HSE gives NdO4Sb (space group C2/c) (remark: 4f levels left out) a calculated least direct gap of 4.19 eV.
HSE predicts that Al6La4O15 (space group C2/c) has a calculated least direct gap of 6.14 eV, a density of 4.69 g/cm³ and an energy above competing phases of 93 meV/atom.
r²SCAN gives Ba3O9Sm2W (space group Immm) (remark: 4f levels left out) a calculated least direct gap of 1.95 eV.
HSE gives ZnZrNb2O8 (space group P2) a calculated least direct gap of 4.92 eV and a calculated band gap with spin-orbit coupling of 4.85 eV.
r²SCAN gives NbOCl2 (space group Immm) (no spin) a calculated least direct gap of 1.07 eV.
HSE06+D3 gives Cu2SSnTe2 (space group Cmc21) a calculated least direct gap of 0.67 eV, a calculated band gap with spin-orbit coupling of 0.52 eV, a density of 6.02 g/cm³ and an energy above competing phases of 44 meV/atom.
HSE predicts that LiSbBr4 (space group P2/m) has a calculated least direct gap of 2.74 eV.
r²SCAN gives Mg2Ru3O8 (space group C2/m) a calculated least direct gap of 0.27 eV.
HSEsol gives ordered Mg0.5Zn0.5SiAs2 (space group I-4) a calculated least direct gap of 1.70 eV, a calculated band gap with spin-orbit coupling of 1.64 eV, a density of 4.19 g/cm³ and an energy above competing phases of 14 meV/atom.
HSE gives Hg3S4Tl2 (space group C2/c) a calculated least direct gap of 2.38 eV and a calculated band gap with spin-orbit coupling of 2.23 eV. Experimentally, Hg3S4Tl2 (C2/c) has an optical gap of 2.05 eV (at an unstated temperature).
HSE predicts that ordered Hg0.25Cd0.75Se (space group P-43m) has a calculated least direct gap of 1.06 eV.
HSE gives As2CdO6 (space group P-31m) a calculated least direct gap of 4.72 eV.
HSE predicts that perovskite KZnF3 (space group Pm-3m) has a calculated least direct gap of 7.86 eV, a density of 3.95 g/cm³ and an energy above competing phases of -17 meV/atom. As measured, it has a density of 4.02 g/cm³ (perovskite).
HSE gives double perovskite FeO6Sr2W a calculated least direct gap of 1.44 eV.
HSE gives Ca3V2O8 (space group C2/m) a calculated least direct gap of 5.25 eV. In experiments on Ca3V2O8 (R3c), the optical gap is 3.55 eV (powder, UV-vis diffuse reflectance onset).
HSE predicts that AgGaSe5Zn3 (space group P1) has a calculated least direct gap of 1.96 eV and a calculated band gap with spin-orbit coupling of 1.86 eV.
HSE predicts that LaLiSe2 (space group P21/c) has a calculated least direct gap of 2.54 eV and a calculated band gap with spin-orbit coupling of 2.16 eV.
r²SCAN gives BaCu2Se4Sn (space group Ama2) a calculated least direct gap of 0.82 eV. As measured, BaCu2Se4Sn (Ama2) has a band gap of 1.72 eV (powder).
HSE predicts that O8PbTiZr2 (space group P2) has a calculated least direct gap of 3.51 eV.
r2SCAN+rVV10 gives AsIn3Te3 (space group Cm) a calculated least direct gap of 0.11 eV.
HSE predicts that LiO2Ta (space group P63/mmc) has a calculated least direct gap of 2.72 eV, a density of 9.66 g/cm³ and an energy above competing phases of -30 meV/atom.
HSE gives In2MgS4 (space group Fd-3m) a calculated least direct gap of 2.75 eV and a calculated band gap with spin-orbit coupling of 2.73 eV.
HSE predicts that GeIn2Se (space group I-42d) has a calculated least direct gap of 0.39 eV, a calculated band gap with spin-orbit coupling of 0.30 eV, a density of 5.33 g/cm³ and an energy above competing phases of 20 meV/atom.
HSE gives Ag2MgSnS4 (space group I-4) a calculated least direct gap of 1.93 eV and a calculated band gap with spin-orbit coupling of 1.93 eV.